Computed values

compound & symmetry & case & measured & functional & remark & result \\
\hline
Ta2Li & P21/m & at 10 GPa & - & CHGNet 0.3.0 (machine-learned potential) & doubtful: it relaxed to a cell whose proportions differ from the given one's by over 8% & lowest optical-branch frequency at the BZ center (negative for an imaginary mode) 59.95 cm⁻¹ \\
Y$_2$Fe$_4$SiGe$_3$ & Amm2 & - & - & r²SCAN & doubtful: it relaxed to a cell whose proportions differ from the given one's by over 8% & formation energy -0.51 eV atom⁻¹ \\
rhombohedral InGaAl₂N₄ & R3m, No. 160 & - & - & HSE & - & theoretical electronic band gap 2.19 eV \\
Cs2RbRhF6 & R-3 & - & - & LDA & - & volume 18.1 Å3/atom \\
Li$_2$PtO$_3$ & C2/m & +2.25% uniaxial strain along [100] & unstrained Li2PtO3 (C2/m): band gap = 2.3 eV (UV-visible reflectance) & B3LYP & - & theoretical electronic band gap 4.03 eV \\
LuSi & Cmcm & - & - & HSE & doubtful & mean magnitude of the group velocity on the Fermi surface 6.311 10⁵ m/s \\
Cs$_2$MgI$_3$Cl & Immm & - & - & GGA-PBEsol & without LO-TO splitting & ω$_{max}$(Γ) 212 cm⁻¹ \\
AuAg$_3$In$_2$ & Pm & - & - & r²SCAN & - & density of states within about 0.2 eV of the Fermi energy 0.240 states/eV per atom; directionally averaged bare plasma frequency 6.643 eV; orientation-averaged ρλ product 13.26 10⁻¹⁶ Ω m² \\